formula	space group	functional	result	experimental value
orthorhombic CsAgHgSe$_{2}$	Cmme	r2SCAN+rVV10	shear elastic modulus 12 GPa; Young's modulus of elasticity 32 GPa	-
cubic LaAlO$_{3}$	Pm$\bar{3}$m	DD-r2SCANH with spin-orbit coupling	minimum direct energy gap less the fundamental gap with the dielectric-dependent hybrid DD-r²SCANH 0.12 eV	-
chalcopyrite BeSnAs$_{2}$	-	HSE06 hybrid DFT	net spin moment 0.00 μB per atom	-
tetragonal UNi$_{2}$B$_{2}$C	I4/mmm	r2SCAN meta-GGA	ρ 10.01 g/cm3; signed distance to the hull of all other phases (positive above) -19 meV/atom; E$_{coh}$ per atom 6.23 eV per atom; electronic DOS g(E$_{F}$) 0.79 per eV per atom	-
thortveitite-type Mg$_{2}$As$_{2}$O$_{7}$	-	r2SCAN meta-GGA	volume per atom 11.8 Å^3/atom	volume = 11.77 Å³/atom (diffraction)
Cs3BiO3	P213	HSEsol	calculated VBM–CBM gap 4.23 eV	-
tetragonal CsTl	I4/mmm	DFT (PBE)	calculated VBM–CBM gap 0.07 eV	-
monoclinic Sc$_{2}$CoGe$_{2}$	C2/m	r2SCAN meta-GGA	ρ 5.75 g/cm3; E$_{coh}$ per atom 4.87 eV per atom; electronic DOS g(E$_{F}$) 0.566 per eV per atom	-
K2NiF4-type La$_{2}$NiO$_{4}$	-	r2SCAN+rVV10	volume per atom 13.3 Å^3/atom	volume = 13.52 Å³/atom (diffraction)
trigonal Mg$_{13}$TlPb$_{5}$	P3m1	r2SCAN meta-GGA	formation energy from the elements -0.12 eV per atom	-
tetragonal Fe$_{2}$TaTe$_{4}$	I$\bar{4}$2m	r2SCAN meta-GGA	largest local moment 3.07 μB; magnetization 0.00 T; spin polarization ratio at the Fermi energy (absolute value) 0.0 %; lowest energy among non-FM spin configurations, referenced to FM -111.8 meV per magnetic atom	-
antiferroelectric KCN	-	DFT (PBE)	formation energy from the elements -0.27 eV per atom	KCN (Fm-3m): formation enthalpy = -26.9 kcal/mol (298 K)